gamma-germanium nitride (Fd-3m), +2% uniaxial strain along [110]
functional: PBE
ΔE vs. the undeformed cell: 4.657 meV atom⁻¹
uniaxial normal stress (compression negative): 7.620 GPa

Pb2NbZrO6 (Fm-3m), +1.5% uniaxial strain along [110], other dimensions held
functional: r2SCAN+rVV10
theoretical band-gap energy: 0.0 eV

MgZnO2 (P3m1), +1.5% biaxial strain in the (11-20) plane, other dimensions held
functional: PBE
ΔE vs. the undeformed cell: 4.307 meV atom⁻¹
average of the two in-plane principal stresses (tension taken as positive): 3.816 GPa

HfVO4 (Pmc2_1)
functional: LDA
volume per atom: 17 Å3/atom

L10 NiFe (P4/mmm), -4.5% biaxial strain in the (001) plane, other dimensions held
functional: PBEsol
net magnetization: 1.5 μB/atom
experimental value: unstrained NiFe (alloy, Fm-3m): saturation moment per atom = 1.64 μB (magnetic induction)

ScGa3O6 (R3)
functional: PBE
remark: doubtful: it includes the strain energy of another functional's geometry
formation energy: -2.1 eV atom⁻¹

titanium dichloride (TiCl2) (Fm-3m)
functional: LDA
net magnetization: 0.7 μB/atom

Pt2SSe3, two-dimensional (2D) nanosheet, +1.2% biaxial strain in its plane
functional: r2SCAN
remark: doubtful
VBM depth below vacuum: 6.2 eV